Simulation summary

w-boron nitride in P63mc, no. 186 / PBE0 / calculated minimum direct band gap 10.70 eV [measured: BN (hexagonal layered, P63/mmc): smallest direct gap 6.36 eV (film, 300 K, photocurrent excitation spectroscopy)]